r²SCAN predicts that Pt4Si (P4/nmm) has a formation energy per atom of -0.48 eV/atom. OFR2 gives Mg substituting for Sc in ScCu5 (F-43m) (25% Mg) an electronic density of states near the Fermi level (within about 0.4 eV) of 0.491 states/eV per atom. PBEsol predicts that Nb4TaHfB8 (C2/m) has a reflectance R at λ = 589 nm of 50.43 %, a 589 nm refractive index of 3.229, a 193 nm refractive index of 2.011 and a k (193 nm) of 2.044. r²SCAN predicts that a (11-20)-oriented surface of CrAgTe2 (R-3m) (slab thickness = 3.9 Å) has a surface energy of 0.37 J/m^2. r²SCAN gives a (100)-oriented surface of Al2GaIn2Sb5 (I-4m2) (slab thickness = 6.7 Å) a VBM depth below vacuum of 4.85 eV. LDA predicts that YSc6N7 (Immm) (remark: doubtful: it includes the strain energy of another functional's geometry) has a formation energy per atom of -2.33 eV/atom. PET-MAD-S 1.6 (machine-learned potential) gives S substituting for Te (site 4 of 4) in Sn4AsTe7 (P-3m1) (1 in 21) (remark: doubtful: it includes the strain energy of another functional's geometry) a ΔE_sub of 0.26 eV. PBEsol predicts that AgCuAu2Sn2 (Immm) has an average volume per atom of 18.7 Å^3/atom. PBEsol predicts that La2GdO3 (P-3m1) has a wavenumber of the lowest-lying optical phonon at the Brillouin zone centre (negative if imaginary) of 96.09 cm-1. HSE06 predicts that a (100)-oriented surface of ZnHg2Cd2Se5 (I-4m2) (slab thickness = 4.2 Å) has a calculated band gap of 2.19 eV. r²SCAN predicts that SnTaSe2 (P-6m2) has a cell parameter a of 3.437 Å and a unit cell dimension c of 9.239 Å. SevenNet-0 (machine-learned potential) predicts that FeW7B4 (Amm2) (far pair) (remark: doubtful: the cell, or its vacuum, may be too small for this result) has a binding energy E_b of the defect pair (negative for attraction) of 0.268 eV. HSE12 gives a (11-20)-oriented surface of CuRbCs4Sb2 (R-3m) (slab thickness = 12.7 Å) (remark: doubtful: it includes the strain energy of another functional's geometry) a surface energy of 0.18 J/m^2. PET-OMat-S (machine-learned potential) predicts that the Sb_Sn defect (next to 11 Ag and 1 Sn) in Sn3Ag8 (C2/m) (on 1 of 9 sublattice sites) has a ΔE_sub of 0.16 eV. PBEsol+DMFT predicts that the Au_Pt defect in L12-ordered PtFe3 (on 1 of 8 sublattice sites) has a maximum PM-phase persistent d-shell moment of 2.296 Bohr magnetons and a maximum instantaneous local moment of a d shell of 2.650 Bohr magnetons. TM gives the Al_Cu defect in 3R-CuScO2 (on 1 of 7 sublattice sites) a calculated widest gap in the density of states around E_F of 0.861 eV and a calculated gap between the highest occupied and lowest unoccupied levels of 0.861 eV. As measured, undoped CuScO2 (3-layer polytype, R-3m) has an optical gap of 3.88 eV (powder, UV-vis absorption spectra). PBEsol gives Mo substituting for Zr (5-fold site) in Zr4N3 (P-1) (1 in 16) a ΔE_sub of 2.95 eV. PET-OMAD-S+D3(BJ) (machine-learned potential) gives ordered In0.5Ga1.5Te5 (Cm) an average volume per atom of 29.1 Å^3/atom. SevenNet-l3i5 (machine-learned potential) predicts that RuNbO4 (I41md) has a bulk modulus of 226 GPa. r²SCAN gives the Co_Rh^{×} defect in ZnCoRhTa (I-4m2) (32-atom host supercell, chemical potentials taken from the elemental phases) a formation energy E_f of 1.00 eV. HSE06 predicts that a (110)-oriented surface of TlSr (Pm-3m) (slab thickness = 14.2 Å) (remark: doubtful: it includes the strain energy of another functional's geometry) has a surface energy of 0.53 J/m^2. r²SCAN predicts that Pd9Hf2La (P4/mmm) has a cell parameter a of 4.058 Å and a unit cell dimension c of 12.14 Å. PBEsol predicts that Ca6TiO8 (Fm-3m) has an elastic stiffness constant C44 of 73.64 GPa and a ν_VRH of 0.227. r2SCAN+SOC gives the Al_Sn defect in SnCoTi4 (P4/mcc) (on 1 of 4 sublattice sites) a ΔE_sub of -0.51 eV.